r2SCAN+D3(BJ) predicts that triclinic C12H18Cd2Cl4N6S2 (P-1) has an average volume per atom of 11.9 Å^3/atom. When C12H18Cd2Cl4N6S2 (P-1) is measured, the volume is 12.17 Å³/atom (150 K, diffraction).
HSE06 hybrid DFT predicts that Gd2Mn2O7 (C2/m) (-1.2% uniaxial strain along [100]) has a calculated energy gap of 0.00 eV.
PET-MAD-S 1.6 (machine-learned potential) gives In3Ga3P2As4 (P3m1) an average volume per atom of 24.7 Å^3/atom.
HSE06 hybrid DFT predicts that tetragonal Br5IK2Mo (I4mm) has a net magnetization of 0.22 μB/atom.
MACE-MPA-0 (machine-learned potential) predicts that tetragonal MnSn2TiY (I-4m2) has a bulk modulus B0 of 65 GPa.
PET-OMat-S (machine-learned potential) gives tetragonal SSe4Sn5 (I4/m) an average volume per atom of 27.2 Å^3/atom.
r2SCAN+rVV10 predicts that Rh5Ni (Cmmm) (on the lattice of Rh5Pt) has a net magnetization of 0.55 μB/atom.
DFT (PBEsol) predicts that orthorhombic O5Sr2Ti2 (Pmmm) (on the lattice of Ba2Ti2O5) (remark: doubtful) has a spin polarization near EF of 17.45 %.
HISS predicts that GdNiO2 (P4/mmm) has a polycrystalline shear wave velocity of 2.890 km s⁻¹ and a Debye temperature from elastic wave velocities of 421.3 K.
DFT (PBEsol) gives A15 Nb3Sn (Pm-3n) an E_form of -0.22 eV per atom. In the lab, NbSn0.3333 (alloy, Pm-3n) shows a formation enthalpy of -21.59 kJ/mol (298 K, Knudsen effusion mass spectrometry at high temperature).
r2SCAN+rVV10 predicts that HfZrTiN2 (Cm) has a calculated energy gap of 0.00 eV.
EAM (force field) predicts that PdAu4 (Immm) has an average volume per atom of 16.5 Å^3/atom.
DFT (PBEsol) gives monoclinic CCoFe (P2/m) (spins up-down-up-down) an average nearest-neighbor distance of 1.884 Å.
r2SCAN meta-GGA predicts that Cd2Hg3Se2TeS2 (Pm) (at 3 GPa) has a longest Te–X distance (X = first-shell neighbor) of 2.851 Å and a volumetric change of -6.043 %.
HSE06 hybrid DFT predicts that tetragonal InPt2SbTi2 (I-42d) (+2.4% biaxial strain in the (001) plane, other dimensions held) has a calculated energy gap of 1.18 eV.
r2SCAN meta-GGA gives monoclinic Pb5SSe5 (C2/m) a unit cell dimension a of 13.45 Å, a length of lattice vector b of 6.004 Å, a lattice parameter c of 8.499 Å, a theoretical density of 7.480 g cm⁻³, an average nearest-neighbor distance of 2.942 Å and a ∠(a, c) of the conventional cell of 108.8 °.
DFT (PBEsol) predicts that Eu2Co3RuSi4 (C222) (+1% uniaxial strain along [010]) has a net magnetization of 1.36 μB/atom.
CAM-B3LYP gives triclinic As2CuO6 (P-1) (-0.8% uniaxial strain along [010]) a calculated energy gap of 7.15 eV.
r2SCAN meta-GGA gives hexagonal Hf3In3IrPd (P-6) (+1% biaxial strain in the (11-20) plane) a lattice parameter c of 3.346 Å, a theoretical density of 12.18 g cm⁻³, an average nearest-neighbor distance of 2.801 Å, a shortest bond length from Ir to its first coordination sphere of 2.717 Å, a longest Ir–X distance (X = first-shell neighbor) of 3.346 Å and a strain component in the direction normal to (11-20) of -0.910 %.
DFT (PBEsol) gives MgZnSSe (R3m) (+2% biaxial strain in the (10-10) plane, other dimensions held) an average nearest-neighbor distance of 2.410 Å, a shortest bond length from S to its first coordination sphere of 2.352 Å and a longest S–X distance (X = first-shell neighbor) of 2.469 Å.
PET-MAD-S 1.6 (machine-learned potential) gives tetragonal Cu2GaSc2 (P4/mbm) a Hill shear modulus of 32.00 GPa, a VRH-averaged elastic modulus E of 85.09 GPa, a C11 of 124.8 GPa, a C12 of 58.58 GPa, a C13 of 72.38 GPa and a C33 of 95.74 GPa.
GAM gives AgIn6Sn (P4/mmm) a calculated energy gap of 0.00 eV.
r2SCAN meta-GGA predicts that trigonal IInY (P-3m1) (remark: doubtful: it includes the strain energy of another functional's geometry) has an E_form of -1.15 eV per atom.
DFT (PBEsol) gives monoclinic Al2CCo2Y2 (C2/m) an average volume per atom of 16.2 Å^3/atom.
r2SCAN meta-GGA predicts that monoclinic Ga2N5Sc3 (C2/m) (+2% biaxial strain in the (010) plane) has an orientationally averaged effective hole mass (harmonic average) of 0.474 m₀, an E_strain of 10.17 meV per atom and an average in-plane stress (tensile positive) of 7.389 GPa.
SG4 predicts that SrLa2SnO6 (R-3) has a wavenumber of the lowest-lying optical phonon at the Brillouin zone centre (negative if imaginary) of 114.8 1/cm, an average high-frequency dielectric constant of 4.320, an isotropically averaged refractive index n(λ → ∞) of 2.079 and a signed birefringence (nε − nω) of -0.079.
TM predicts that SrMnCl4 (P2/m) (spins parallel) has a largest atomic spin magnetic moment of 4.488 μ_B.
HSE06 hybrid DFT predicts that tetragonal WZr8 (I4/mmm) (-0.5% biaxial strain in the (001) plane) has a calculated energy gap of 0.00 eV.
r2SCAN meta-GGA predicts that rhombohedral C3Zn2Zr5 (R-3m) has an average volume per atom of 16.3 Å^3/atom.
HSE06 hybrid DFT predicts that tetragonal Pt3Sb4Sr2Zr (P-4m2) (+2.4% biaxial strain in the (001) plane, other dimensions held) has a calculated energy gap of 0.00 eV.
r2SCAN+D3(BJ) predicts that monoclinic C4HN5 (P21/c) (+1% uniaxial strain along [100]) has an average electron effective mass of 2.66 m₀.
DFT (PBEsol) gives triclinic CaCu2In2S5 (P1) an E_form of -0.75 eV per atom.